DFT results

Q: What does a test of r2SCAN's magnetic order (no splitting calculated) give for CuMnWO6 [P-421m]?
A: The mean AM spin splitting at the HSE06 level is 0.000 eV.

Q: What does r²SCAN give for RhNiSr₂O₆ [P2₁/c, No. 14]?
A: The computed minimum direct band gap is 0.42 eV.

Q: What does r²SCAN give for BeCN₂ [Pc, No. 7] (spin polarization neglected)?
A: The heat of formation is -0.59 eV atom⁻¹.

Q: What does HSE06 give for LuHfN2Br [R-3m]?
A: The computed VBM–CBM gap is 2.22 eV.

Task: estimate the r2SCAN+U result for Re₂FeMnO₈ [P1̄, No. 2].
Answer: site magnetic moment (max.) 4.04 μ_B, saturation magnetisation μ_0M_s 0.00 T and energy gain of the FM state over the most stable alternative spin configuration -26 meV per magnetic atom

Task: estimate the r2SCAN+rVV10 result for PtKTe₂ [C2/m, No. 12].
Answer: heat of formation -0.69 eV atom⁻¹

Q: What does r2SCAN+U give for Cs₃NiO₅C [P1̄, No. 2]?
A: The ρ is 4.15 g/cm³ and the decomposition energy (negative if stable) is 24 meV/atom.

Q: What does r²SCAN give for TiAl2 [I41/amd] (no spin)?
A: The average volume per atom is 15.7 Å3/atom.
In the lab, TiAl2 (Cmmm) shows a volume of 16.09 Å³/atom (diffraction).

Q: What does HSE06 give for RuCsO₃ [P6₃/mmc, No. 194]?
A: The computed minimum direct band gap is 2.66 eV and the ρ is 5.02 g/cm³.

Q: What does r²SCAN give for CaB₄O₆F₂ [P3̄, No. 147] (spin polarization neglected)?
A: The ρ is 2.83 g/cm³ and the cohesive energy is 6.33 eV atom⁻¹.

Q: What does PBE give for CsMoO2F3 [Imma]?
A: The heat of formation is -2.53 eV atom⁻¹.

Q: What does r2SCAN+rVV10 give for Cs₂IrCl₆ (cesium hexachloroiridate(IV)) [I4/mmm, No. 139]?
A: The net magnetization is 0.00 μB/atom.

Q: What does PBE give for BeCo₃Ce₂ [R3̄m, No. 166]?
A: The net magnetization is 0.00 μB/atom.

Task: estimate the r²SCAN result for CsNpF6 [R-3].
Answer: ρ 5.23 g/cm³, decomposition energy (negative if stable) -37 meV/atom and cohesive energy 4.84 eV atom⁻¹

Task: estimate the the Hubbard-I limit (on PBEsol, with multiplets scaled to measurement) result for Ni₂CeGe₂ [I4/mmm, No. 139].
Answer: f-ion oxidation state (Hubbard-I) 3 and Hubbard-I excitation energy for fⁿ → fⁿ⁺¹ + valence-band hole 4.3 eV

Task: estimate the r²SCAN result for Ra2PbO4 [Pnma].
Answer: mass of O₂ liberated in step 1 per unit mass of starting material 2.2 %